According to PET-OMat-S (machine-learned potential), YLaAgCu (F4̄3m) has a minimum optical phonon frequency ω_min at the Γ point (imaginary modes negative) of 60.57 cm-1.
According to r2SCAN, ScTiCu (P4/nmm) has a density of states N(E) averaged over approximately E_F ± 0.2 eV of 1.249 states/eV per atom, a ħω_p (directional average) of 3.860 eV, a Drude plasma frequency for light polarized in the basal plane of 4.264 eV, a Drude plasma energy ħω_p along the c axis of 2.887 eV, an orientationally averaged ρλ figure of merit of 9.076 10⁻¹⁶ Ω m² and a resistivity–mean free path product in the basal plane of 7.894 10⁻¹⁶ Ω m².
According to r2SCAN, Ba2SrPbTe4 (P2/m) (remark: without LO-TO splitting) has a maximum zone-center phonon frequency (no LO-TO splitting) of 128 cm-1.
According to PET-OMAD-S (machine-learned potential), Cr3Si-type Zr₃Hg has a V/N of 21 Å3/atom. Experiment gives Zr3Hg (Pm-3n) a volume of 21.48 Å³/atom (diffraction).
According to WC, La₂YCd (P4/mmm) (remark: doubtful) has a density of states N(E) averaged over approximately E_F ± 0.2 eV of 1.414 states/eV per atom.
According to BEEF-vdW, Ti3Si (I4/mmm) has a heat of formation of -0.4 eV per atom.
At the LC-ωPBE level, In₂Al₂AsBi₃ (P3m1) (same cell size and shape as In₂Al₂AsSb₃) shows a calculated direct band gap of 4.051 eV.
At the PBEsol+SOC level, Fe₂Co (I4/mmm) (external pressure of 12 GPa) shows a density of states N(E) averaged over approximately E_F ± 0.2 eV of 0.570 states/eV per atom, a max. atomic spin moment m_s of 2.562 μ_B and a magnitude of the largest atomic orbital magnetic moment of 0.064 μ_B.
According to rev-vdW-DF2, α-NaFeO2-type SrHfN₂ (R3̄m) (remark: doubtful: it includes the strain energy of another functional's geometry) has a heat of formation of -1.7 eV per atom.
According to r2SCAN, Cu₂InGaSe₂O₂ (Fmm2) has a density of states N(E) averaged over approximately E_F ± 0.2 eV of 0.214 states/eV per atom.
At the r2SCAN level, ZnGaSbTe (R3m) shows a minimum optical phonon frequency ω_min at the Γ point (imaginary modes negative) of 44.60 cm-1, a mean phonon thermal conductivity κ_ph at a temperature of 300 K of 15.94 W/m·K, a κ_ph(300 K) perpendicular to the c axis of 16.08 W/m·K, a lattice thermal conductivity parallel to c (300 K) of 15.66 W/m·K and an isotopically pure lattice thermal conductivity κ_pure at 300 K, averaged over x, y and z of 16.51 W/m·K.
According to PBEsol, Y₂SbO₂ (I4/mmm) has a crystal density of 5.779 g/cm3, an average nearest-neighbour interatomic distance of 2.455 Å, an a-axis length of 3.808 Å, a cell length c of 13.14 Å and an average nearest-neighbor distance at the 4-coordinate Y site of 2.203 Å.
At the PET-MAD-S 1.6+D3(BJ) (machine-learned potential) level, HfS2 (Fd-3m) shows a relative energy (octahedral 1T polymorph taken as zero) of 6.92 meV atom⁻¹.
According to LDA, In₃Al₃NP₅ (P3m1) (external pressure of 4.5 GPa) has a V/N of 20 Å3/atom.
According to PET-OMAD-S (machine-learned potential), InGaB₂N₄ (I4̄2m) has a compression modulus of 232 GPa.
At the r2SCAN level, Cu₂ZnIn₂S₅ (Cm) shows an avg. distance from S to its 4 NNs of 2.389 Å.
At the r2SCAN+D3(BJ) level, CsKCd₂OSe₂ (Cm) shows a directionally averaged hole effective mass (harmonic mean) of 0.726 mₑ and a maximum zone-centre phonon frequency ω_max of the modelled cell of 574.4 cm-1.
At the PET-OMAD-S (machine-learned potential) level, Mg₆SnO₈ (Fm3̄m) shows a V/N of 10 Å3/atom.
At the PBEsol level, SrCa3Te3S (Amm2) shows an ε_s of 14.
At the HSE06 level, BaSr3Ca4Sb4 (Amm2) (remark: doubtful) shows a directionally averaged hole effective mass (harmonic mean) of 1.457 mₑ.
According to PBEsol, Nb3Co2In3 (P-62m) has a density of states N(E) averaged over approximately E_F ± 0.2 eV of 0.544 states/eV per atom, a DOS spin polarization near E_F of -10.56 %, a G_H of 72.29 GPa, a Hill-averaged Young's modulus of 188.2 GPa, a C11 of 256.8 GPa and a C12 of 105.9 GPa.
At the PET-OMat-S (machine-learned potential) level, TaV₂MoP₄ (Pmm2) (remark: without LO-TO splitting) shows a maximum zone-center phonon frequency (no LO-TO splitting) of 412 cm-1.
At the r2SCAN level, SrMgPt₂Sn (I4̄m2) shows a room-temperature resistivity of 14 μΩ cm.
At the r2SCAN level, CoMg (Pm3̄m) (remark: doubtful) shows a V/N of 14 Å3/atom. Experiment gives CoMg (Fd-3m) a volume of 15.57 Å³/atom (diffraction).